Within SevenNet-0 (machine-learned potential), Sn3Ge3Si2 (P3m1) is found to have a shear modulus (Hill average) of 14.03 GPa, a Young's modulus (Hill average) of 38.34 GPa, an elastic constant C11 of 64.40 GPa, an elastic constant C12 of 37.22 GPa, an elastic constant C13 of 37.02 GPa and an elastic constant C33 of 81.82 GPa.
AlN (Fm-3m) (under biaxial strain of +1.6% in the (111) plane, other dimensions fixed) was studied in PBE+D2, where its energy relative to the unstrained cell equals 8.921 meV/atom and its mean in-plane stress, positive in tension equals 10.55 GPa.
Within PBEsol, Sn2ZrTiO6 (P4/mmm) is found to have a volume of 13 Å³/atom.
Within r2SCAN+D3(BJ), wurtzite MgO is found to have an energy relative to the rocksalt structure of 145.6 meV/atom.
In the lab, unstrained SiO2 (P6222) shows a volume of 13.23 Å³/atom (diffraction). Within PET-MAD-S 1.6 (machine-learned potential), high quartz (SiO2) (-2% equibiaxial strain in (11-20)) is found to have a volume of 13 Å³/atom.
Within r2SCAN, HgZn3S2Se2 (Cm) is found to have a volume of 23 Å³/atom.
Within PBE, Mg6SSe4Te (P3m1) (remark: without LO-TO splitting) is found to have a highest zone-center phonon of 358 cm-1.
Within PBE, Ti6AlSiC4 (P-6m2) (under biaxial strain of +3% in the (0001) plane, other dimensions fixed) is found to have a mean distance to the nearest neighbour of 2.259 Å, a shortest distance from Al to its first shell of neighbours of 2.955 Å and a longest distance from Al to its first shell of neighbours of 3.170 Å.
Pb3V2O7 (I4/mmm) was studied in PBE, where its volume equals 13 Å³/atom.
Experimentally, HgTe (zinc blende, F-43m) has a highest zone-centre phonon of 116 cm⁻¹ (film, 1.5 K, resonant Raman scattering). wurtzite HgTe (P63mc) (+1.5% equibiaxial strain in (11-20)) was studied in Stillinger-Weber (force field) (remark: without LO-TO splitting), where its highest zone-center phonon equals 169 cm-1.
Within MS2, a 2D form of WZrS4 is found to have a density of states within about 0.2 eV of the Fermi level of 0.574 states/eV per atom.
Within PBEsol, a 2D form of InGaSe2 is found to have a calculated band gap of 1.6 eV.
TeSe11 (C2) (+1.2% equibiaxial strain in (001)) was studied in HSE06@PBE, where its calculated band gap equals 1.0 eV.
NdCo4P12 (Im-3) was studied in PBE, where its lattice constant a equals 7.816 Å.
W2MoS4Se2 (P3m1) (uniaxially strained by +1% along [0001]) was studied in LDA, where its calculated band gap equals 0.7 eV.
MnCoF4 (Cmmm) was studied in CHGNet 0.3.0 (machine-learned potential) (remark: without LO-TO splitting), where its highest zone-center phonon equals 375 cm-1.
Within PBEsol, In2PAs (Pmn21) (remark: doubtful: the gap is so narrow that the bands may be crossed or inverted) is found to have a calculated smallest direct gap of 0.073 eV.
Within PET-MAD-S 1.6 (machine-learned potential), HfZrN2 (P4/mmm) (+1.6% biaxial strain in the (001) plane, other dimensions held) is found to have an energy relative to the unstrained cell of 10.35 meV/atom and a mean in-plane stress, positive in tension of 8.326 GPa.
Within PBE+D3(BJ), W3NbS8 (P-6m2) (+3% biaxial strain in the (0001) plane, other dimensions held) (remark: doubtful) is found to have a density of states within about 0.4 eV of the Fermi level of 0.191 states/eV per atom.
Within r2SCAN, TiHfCN (P4/mmm) (uniaxially strained by +0.8% along [001]) is found to have a density of states within about 0.2 eV of the Fermi level of 0.299 states/eV per atom, a mean Fermi velocity of 6.617 10⁵ m/s, an energy relative to the unstrained cell of 1.243 meV/atom and a uniaxial stress, positive in tension of 4.284 GPa.
Within LDA, CoCuSi2 (Pmc21) is found to have a density of states within about 0.2 eV of the Fermi level of 0.303 states/eV per atom.
Within PBE, ZrPtSi2 (Pmn21) is found to have a density of states within about 0.2 eV of the Fermi level of 0.278 states/eV per atom.
Ca3AsI3 (Pm-3m) was studied in r2SCAN, where its formation energy equals -1.8 eV/atom.
Within LDA, SrZrI2 (P-3m1) (remark: doubtful: it includes the strain energy of another functional's geometry) is found to have a formation energy of -1.0 eV/atom.